{"formula": "InAl5N5Sb", "sg": "Cm", "xc": "MACE-MPA-0 (machine-learned potential)", "average volume per atom [Å³ per atom]": 14.7}
{"formula": "rhombohedral C1 Mo2 Zn1", "sg": "R3m, #160", "xc": "PET-OMAD-S (machine-learned potential)", "elastic stiffness constant C44 [GPa]": 103.0, "Hill-averaged Poisson ratio": 0.273, "longitudinal acoustic velocity (polycrystalline average) [km/s]": 5.833, "polycrystalline shear wave velocity [km/s]": 3.261, "Debye temperature from elastic constants [K]": 460.4}
{"formula": "trigonal thallium(I) telluride", "sg": "P-3m1, #164", "case": "(0001) plane strained biaxially by +1.5%", "xc": "PBEsol", "remark": "doubtful: it relaxed to a cell whose proportions differ from the given one's by over 8%", "average volume per atom [Å³ per atom]": 33.8, "experimental value": "unstrained Tl2Te (C2/c): volume = 32.68 Å³/atom (293 K, diffraction)"}
{"formula": "tetragonal Al5 Ni4 Ru1", "sg": "P4/mmm, #123", "case": "uniaxial strain ∥ [001]: +0.75%", "xc": "r²SCAN", "average volume per atom [Å³ per atom]": 12.1}
{"formula": "orthorhombic Cu2 Hg1 Se4 Sn1", "sg": "Fmm2, #42", "xc": "r²SCAN", "average volume per atom [Å³ per atom]": 24.7, "experimental value": "Cu2 Hg1 Se4 Sn1 (I-42m): volume = 24.25 Å³/atom (diffraction)"}
{"formula": "cubic Pt7 Si1", "sg": "Fm-3m, #225", "xc": "PET-OMat-S (machine-learned potential)", "longitudinal acoustic velocity (polycrystalline average) [km/s]": 3.769, "polycrystalline shear wave velocity [km/s]": 1.395, "Debye temperature from elastic constants [K]": 189.8}
{"formula": "rhombohedral Ag3 Ba4 Rh1", "sg": "R-3m, #166", "xc": "vdW-DF-C09", "average volume per atom [Å³ per atom]": 29.6}
{"formula": "tetragonal B2 C1 S1", "sg": "I-42d, #122", "xc": "HSE06", "formation enthalpy [eV per atom]": -0.23}
{"formula": "tetragonal As1 Mg2 Na2 P1", "sg": "P-4m2, #115", "case": "in the Na2Cd2AsP lattice", "xc": "r²SCAN", "hole conductivity effective mass (directional harmonic mean) [m₀]": 0.360}
{"formula": "tetragonal As1 Te1 U1", "sg": "P4/nmm, #129", "case": "(001) plane strained biaxially by +4.5%, remaining dimensions unchanged", "xc": "AM05+SOC", "D(E) averaged from about 0.2 eV below to about 0.2 eV above EF [states/eV per atom]": 1.971, "largest atomic spin magnetic moment [μ_B]": 1.747, "largest magnitude of the atomic orbital moment μL [μ_B]": 3.141, "experimental value": "unstrained As1 Te1 U1 (I4/mmm): ordered moment = 1.59 μB (for U, at liquid helium temperature, by neutron diffraction)"}
{"formula": "In3AlN2As2", "sg": "Pmm2", "xc": "HSE06", "remark": "doubtful: it includes the strain energy of another functional's geometry", "formation enthalpy [eV per atom]": -0.10}
{"formula": "MgCdAgInS4", "sg": "Cm", "xc": "TPSS", "50th-percentile optical transition energy [eV]": 5.469}
{"formula": "bismuth-IV", "sg": "Cmce, #64", "case": "(010) plane strained biaxially by -1.5%", "xc": "PBEsol", "D(E) averaged from about 0.2 eV below to about 0.2 eV above EF [states/eV per atom]": 0.539, "strain energy [meV atom⁻¹]": 3.321, "mean in-plane stress σ∥ (positive = tensile) [GPa]": -1.326}
{"formula": "triclinic C26H8Br2F14N2O4", "sg": "P-1, #2", "case": "pressurized to 0.5 GPa", "xc": "HSE06+D3", "calculated Eg (direct) [eV]": 2.538}
{"formula": "NiRhPdGa", "sg": "F-43m", "xc": "WC", "magnetic moment [Bohr magnetons per atom]": 0.22}
{"formula": "tetragonal In1 Nb2 Ti1", "sg": "P4_2/mmc, #131", "xc": "PET-OMat-S (machine-learned potential)", "minimum optical phonon frequency ω_min at the Γ point (imaginary modes negative) [cm-1]": 79.29}